Calculated properties

GdNiO3 (Pm-3m), at 3 GPa; DFT-PBEsol; magnetic moment 1.4 μ_B/atom; vs expt.: GdNiO3 (Pnma) at ambient pressure: saturation moment per atom 1.5 μB (powder, in a saturating field, 2 K, magnetization to 14 T)